Simulation summary

Formula; Space group; Case; Functional; Remark; Result; lab value
LaOH; Fddd, No. 70; at 9 GPa; DFT-r2SCAN; -; volume per atom 16.0 Å³ per atom; -
MnCo3; Pm-3m; -; DFT-PBEsol; -; net spin moment 0.30 μB/atom; Co0.75Mn0.25 (alloy, Fm-3m): saturation moment per atom 0.5 μB (magnetisation)
K3ClBr2; P-6m2; on the lattice of Tl3ClBr2; PET-OMat-S (machine-learned potential); -; lowest Γ-point phonon frequency excluding acoustic modes (imaginary reported as negative) 36.96 cm-1; -
CuZnO2; R3m; -; MACE-MPA-0 (machine-learned potential); -; bulk modulus B 119 GPa; -
CoRh2Ni3Al6; Pmm2; -; AM05; -; net spin moment 0.03 μB/atom; -
Ga₅PAs₂Sb₂; R3m, No. 160; at 1.5 GPa; DFT-PBE; doubtful; N(E) within ~0.2 eV of EF 0.029 states/eV per atom; -
cubic sodium metatantalate; -; +3% shear strain between [110] and [001]; DFT (LDA); -; "mean NN distance 2.119 Å; minimum distance from O to its nearest neighbors 1.962 Å; maximum first-shell bond length around oxygen 1.963 Å"; -
antiferrodistortive strontium titanium trioxide; -; -1.2% biaxial strain in the (001) plane; mBJ; doubtful; reciprocal of the direction-averaged inverse hole effective mass 1.745 m₀; -
H₂SnMoO₆; R3̄, No. 148; -; PET-OMAD-S (machine-learned potential); without LO-TO splitting; highest-frequency Γ mode without LO–TO splitting 1318 cm-1; -
Co2NiSi6; I4/mmm; -2% uniaxial strain along [110]; PET-OMAD-S (machine-learned potential); -; "E_strain 2.665 meV atom⁻¹; uniaxial normal stress (compression negative) -3.468 GPa"; -
TaOS; Cmmm, No. 65; -; SevenNet-0 (machine-learned potential); -; bulk modulus B 193 GPa; -
FeReS₄; P2/m, No. 10; -; LAK; doubtful: it includes the strain energy of another functional's geometry; formation energy per atom -0.25 eV per atom; -